Task: estimate the DFT (LDA) result for La1 N3 W1 in C2/c.
Answer: V/N 15.8 A^3/atom

Q: What does DFT-r2SCAN give for Ga2HfSe2S2 in P-3m1?
A: The V/N is 24.7 A^3/atom.

Q: What does r2SCAN+rVV10 give for Ag1 Cd1 Pt2 in R-3m?
A: The V/N is 16.3 A^3/atom.

Q: What does DFT-r2SCAN give for Mg1 O3 Sn2 in Pnma?
A: The V/N is 15.7 A^3/atom.

Task: estimate the DFT-r2SCAN result for Ge1 Mg1 Sr1 in P4/nmm.
Answer: V/N 26.2 A^3/atom

Q: What does r2SCANh give for O31 Se1 Sn8 Zn16 in Cm?
A: The V/N is 11.8 A^3/atom.

Q: What does DFT-HSE06 give for Mg2 O9 Sc2 Ti2 in P-3c1?
A: The V/N is 10.6 A^3/atom.

Task: estimate the DFT-HSE06 result for Zr2GeAsS4 in P-3m1 (no spin).
Answer: V/N 25.9 A^3/atom

Task: estimate the r2SCANh result for BaPdSe2 in Cmcm.
Answer: V/N 28.7 A^3/atom

Task: estimate the DFT-r2SCAN result for GdH₉C₆O₉ in P2₁.
Answer: V/N 9.8 A^3/atom
Measurements on it find a volume of 9.77 Å³/atom (150 K, diffraction).

Q: What does DFT-r2SCAN give for In3 Pd3 Rh1 Zn1 in R-3m?
A: The V/N is 16.4 A^3/atom.

Q: What does DFT-r2SCAN give for B3 C3 Sc1 in R-3c?
A: The V/N is 10.3 A^3/atom.

Task: estimate the DFT (LDA) result for Pd1 Sn1 Th1 in Pnma.
Answer: V/N 22.4 A^3/atom

Q: What does r2SCAN+U give for Ca1 Fe15 In1 O48 Si15 in P1?
A: The V/N is 11.1 A^3/atom.

Task: estimate the DFT-r2SCAN result for Cd2 O8 Sn2 Ti1 in C2/m.
Answer: V/N 13.1 A^3/atom

Q: What does r2SCAN+rVV10 give for Ba3Sn2O7 in I4/mmm?
A: The V/N is 15.3 A^3/atom.

Q: What does DFT-r2SCAN give for As1 Cu3 Te4 in I-42m?
A: The V/N is 26.5 A^3/atom.

Q: What does DFT-r2SCAN give for Cu2 Fe13 Si4 in R-3m?
A: The V/N is 11.3 A^3/atom.

Task: estimate the DFT-r2SCAN result for NaSr3GeSe3 in I-43m.
Answer: V/N 29.9 A^3/atom

Task: estimate the r2SCAN+U result for Ca1 Ni1 O3 in R-3.
Answer: V/N 11.2 A^3/atom

Q: What does r2SCAN+rVV10 give for Zr5ZnSb2 in Cmcm?
A: The V/N is 21.6 A^3/atom.

Task: estimate the DFT-r2SCAN result for B2 Fe5 Zn1 in I4/mcm.
Answer: V/N 10.1 A^3/atom

Task: estimate the DFT-r2SCAN result for RhTi3Se6 in P-31m.
Answer: V/N 19.9 A^3/atom

Q: What does DFT-r2SCAN give for KLaTe2 in R-3m?
A: The V/N is 39.3 A^3/atom.
Experimentally, it has a volume of 38.36 Å³/atom (diffraction).